Crystal & Symmetry & System & expt. & Theory & Remark & Result \\
\hline
cotunnite PbCl$_2$ & Pnma & - & formation enthalpy = -359.5 kJ/mol (at 298 K) & HSE & - & heat of formation -1.20 eV per atom \\
CaZr4Zn5 & P4/mmm & (101) surface, 9.9 Å film & - & GGA-PBEsol & - & density of electronic states g(E) within roughly 0.2 eV on either side of the Fermi level 0.968 states/eV per atom \\
Cd5S3Se2 & Immm & - & - & r2SCAN+SOC & doubtful: it includes the strain energy of another functional's geometry & heat of formation -0.70 eV per atom \\
Zr$_4$GaSi & I422 & - & - & r²SCAN & - & C$_{33}$ 223.2 GPa; C$_{44}$ 100.5 GPa; isotropic Poisson ratio (VRH) 0.230; longitudinal wave speed c$_L$ in a polycrystal 5.923 km s⁻¹; polycrystalline transverse sound velocity 3.509 km s⁻¹; elastic Debye temperature θ$_D$ 427.2 K \\
HfPd$_5$Al & P4/mmm & Ti substituting for Hf, 25% Ti doping & - & HSEsol & - & density of electronic states g(E) within roughly 0.4 eV on either side of the Fermi level 0.148 states/eV per atom \\
DyAl3 & - & (111) film, about 7 Å thick & - & DFT-LDA & doubtful & net spin moment 1.21 μB/atom \\
BaPtZn & P6$_3$/mmc & - & - & GGA-PBEsol & - & volume 25.1 Å³ per atom \\
ordered AlAs$_{0.4}$Sb$_{0.6}$ & Cm & - & - & PET-OMat-S (machine-learned potential) & - & Voigt–Reuss–Hill shear modulus 32.12 GPa; VRH Young's modulus 80.68 GPa; isotropic Poisson ratio (VRH) 0.256; estimated Vickers hardness (empirical correlation) 4.851 GPa; longitudinal wave speed c$_L$ in a polycrystal 4.982 km s⁻¹; polycrystalline transverse sound velocity 2.854 km s⁻¹ \\
Zr$_6$BSb$_2$ & P$\bar{6}$2m & - & - & TM & - & density of electronic states g(E) within roughly 0.4 eV on either side of the Fermi level 0.476 states/eV per atom \\
Ca$_5$Ir$_3$O$_{12}$ & P$\bar{6}$2m & C substituting for O (4-fold site), sublattice concentration 1/24 & - & r²SCAN & - & cell parameter a 9.384 Å; cell length c 3.199 Å; mean dopant-site bond length (CN = 2) 1.811 Å; relative variation of the volume per atom 0.815 % \\
RhCu$_8$ & I4/mmm & - & - & GGA-PBEsol & - & density of electronic states g(E) within roughly 0.4 eV on either side of the Fermi level 0.478 states/eV per atom \\
ordered Ge$_{0.125}$Si$_{0.875}$ & P2/c & C substituting for Ge, sublattice concentration 1/4 & - & r²SCAN & - & substitution energy E$_{sub}$ 1.14 eV \\